Computed values

formula; space group; case; functional; remark; theoretical E_gap [eV]; lab value
BaCaLaNbO₆; Cm, monoclinic; -; HSE06 hybrid DFT; -; 4.93; -
Ni6In5Sn; R32; +2.25% shear strain between [0001] and [1-100]; HSE06 hybrid DFT; -; 0.00; -
ZnAg; R3̄m, rhombohedral; -; HISS; -; 0.00; ZnAg (phase not stated): band gap 0 eV (metallic, no gap)
GaAlSb2; R3m; -; MS0; -; 0.51; -
CsMg₂GaSe₄; I4̄2m, tetragonal; -; HSE06 hybrid DFT; -; 2.21; -
Al₂C; P3̄m1, trigonal; -; HSE06+D3(BJ); -; 0.00; -
BSi2P; I-42d; at 8 GPa; r2SCAN+rVV10; -; 0.42; -
Mo₄Sn₃PbO₁₆; R3, rhombohedral; -; HSE06 hybrid DFT; -; 4.35; -
ordered In₀.₂₅Ga₀.₇₅As; Pmm2, orthorhombic; (010) biaxial strain, ε = -0.5%; r2SCAN meta-GGA; -; 0.60; In0.25Ga0.75As (alloy, F-43m): band gap 1.18 eV (film, strained on GaAs, optical measurement)
Cd2InAl3O8; R-3m; -; HSE06 hybrid DFT; -; 3.54; -
SrLa; P3̄m1, trigonal; fixed CaLa cell; r2SCAN-L; -; 0.00; -
Sr₂AuN; R3̄m, rhombohedral; -; CAM-B3LYP; -; 3.89; -
Cs₂NaNbSe₄; I4̄2m, tetragonal; -; r2SCANh; -; 2.68; -
CsRbPdS₂; Imm2, orthorhombic; -; LAK; -; 1.51; -
Sr₂PdPtCd₆; Amm2, orthorhombic; -; BEEF-vdW; -; 0.00; -
Bi₄O₇; P1̄, triclinic; (001) biaxial strain, ε = +1%; BEEF-vdW; -; 1.29; unstrained Bi4O7 (P-1): band gap 1.89 eV (optical gap quoted from earlier work)
Sc₂Se₂Te; Immm, orthorhombic; -; HISS; -; 1.90; -
CdTe₅; P2/m, monoclinic; -; HSE06 hybrid DFT; -; 0.00; -
Cd₂Al₂S₂Se₃; P3̄m1, trigonal; -; PBEsol+D3(BJ); -; 0.64; -
HfGe₂; P6₂22, hexagonal; -; DFT-LDA; -; 0.00; HfGe2 (Cmcm): band gap 0 eV (a metal, no gap)
double perovskite NaLa₂TaO₆; -; under uniaxial strain of +3% in the [100] direction, other dimensions fixed; HSE06 hybrid DFT; -; 5.69; -
Ca₂Ge₄AsP₃; Pm, monoclinic; [010], [001] shear strain component = +4.5%; SOGGA; -; 0.00; -
Mn₅Al₂; R3̄m, rhombohedral; -; HSE06 hybrid DFT; -; 0.00; -
Pt₂AgGa; P4/mmm, tetragonal; -; TM; -; 0.00; -
FePdNi₂B₂; Fmm2, orthorhombic; -; HSE06 hybrid DFT; not the ground state; 0.00; -
Rb₂HfCl₆; R3̄, rhombohedral; -; DD-r2SCANH; -; 7.37; -
La3Y2LuSe3S3; Cm; -; HSE06 hybrid DFT; -; 0.00; -
BiInSe₂; R3m, rhombohedral; -; r2SCAN meta-GGA; -; 0.75; -
CsLiCdSe2; I-4m2; -; DSH; -; 3.27; -
NaSr2LaSe4; P2/m; -1.5% biaxial strain in the (001) plane; M06-SX; -; 2.41; -
Li4Zr2Se3S3; Cm; -; HSE06 hybrid DFT; -; 1.74; -
Hg₅Zn₂S₇; I4̄m2, tetragonal; -; HSE06 hybrid DFT; -; 0.97; -